{"formula": "HfGeN2O", "sg": "No. 107", "xc": "DFT-HSE06", "average volume per atom [Å3/atom]": 15.1}
{"formula": "MoCrB", "sg": "No. 127", "case": "1 + 1 superlattice", "xc": "r2SCAN+rVV10", "average volume per atom [Å3/atom]": 10.7}
{"formula": "Co3Ir", "sg": "No. 44", "xc": "DFT-PBEsol", "average volume per atom [Å3/atom]": 11.5}
{"formula": "Sn2SrBaN4", "sg": "No. 17", "case": "2 + 2 superlattice", "xc": "DFT-HSE06", "average volume per atom [Å3/atom]": 17.7}
{"formula": "SrSb2", "sg": "P21/m", "xc": "DFT-r2SCAN", "average volume per atom [Å3/atom]": 32.6}
{"formula": "NiMnS2", "sg": "No. 115", "xc": "optPBE-vdW", "average volume per atom [Å3/atom]": 17.1}
{"formula": "MnCo2Sn", "sg": "P4/mmm", "xc": "DFT-PBEsol", "average volume per atom [Å3/atom]": 12.9, "observed": "MnCo2Sn (Fm-3m): volume = 13.57 Å³/atom (diffraction)"}
{"formula": "HgCdP4", "sg": "No. 22", "xc": "DFT-PBEsol", "average volume per atom [Å3/atom]": 21.8}
{"formula": "Mn2Mo2Fe", "sg": "P4/m", "case": "1 + 1 superlattice", "xc": "DFT-PBEsol", "average volume per atom [Å3/atom]": 12.6}
{"formula": "MgZnC", "sg": "P4/nmm", "case": "3 + 3 superlattice", "xc": "PET-OMat-S (machine-learned potential)", "average volume per atom [Å3/atom]": 12.6}
{"formula": "PbCdSTe", "sg": "R3m", "xc": "DFT-r2SCAN", "average volume per atom [Å3/atom]": 32.8}
{"formula": "SnAlAg2Co4", "sg": "No. 123", "case": "2 + 2 superlattice", "xc": "DFT (LDA)", "average volume per atom [Å3/atom]": 12.8}
{"formula": "Ag4Pd", "sg": "No. 71", "xc": "EAM (force field)", "average volume per atom [Å3/atom]": 16.5}
{"formula": "AsTe", "sg": "No. 225", "xc": "PET-OMat-S (machine-learned potential)", "average volume per atom [Å3/atom]": 26.0}
{"formula": "LuSe", "sg": "No. 194", "xc": "DFT-PBEsol", "average volume per atom [Å3/atom]": 21.5, "observed": "LuSe (Fm-3m): volume = 21.67 Å³/atom (diffraction)"}
{"formula": "Pt2SnZrS2Se6", "sg": "No. 6", "case": "1 + 1 superlattice", "xc": "r2SCAN+D3(BJ)", "average volume per atom [Å3/atom]": 23.0}
{"formula": "GaIr2W", "sg": "No. 123", "xc": "DFT-r2SCAN", "average volume per atom [Å3/atom]": 14.4}
{"formula": "La2C2N4BrCl", "sg": "No. 6", "case": "1 + 1 superlattice", "xc": "DFT-r2SCAN", "average volume per atom [Å3/atom]": 16.5}
{"formula": "VTiB2", "sg": "No. 11", "case": "4 + 4 superlattice", "xc": "PET-MAD-S 1.6 (machine-learned potential)", "average volume per atom [Å3/atom]": 9.8}
{"formula": "PbSnTeSe", "sg": "Pc", "case": "2 + 2 superlattice", "xc": "DFT-HSE06", "average volume per atom [Å3/atom]": 32.3}
{"formula": "Sr2SiGeO6", "sg": "No. 123", "case": "1 + 1 superlattice", "xc": "DFT (LDA)", "average volume per atom [Å3/atom]": 10.2}
{"formula": "Al5Ru3Co3Ge", "sg": "No. 65", "case": "2 + 2 superlattice", "xc": "MACE-MPA-0 (machine-learned potential)", "average volume per atom [Å3/atom]": 12.7}
{"formula": "CdZnSb2P2", "sg": "No. 6", "case": "2 + 2 superlattice", "xc": "DFT-PBEsol", "average volume per atom [Å3/atom]": 21.4}
{"formula": "Al2SbAs", "sg": "No. 65", "case": "3 + 3 superlattice", "xc": "r2SCAN+D4", "average volume per atom [Å3/atom]": 27.0}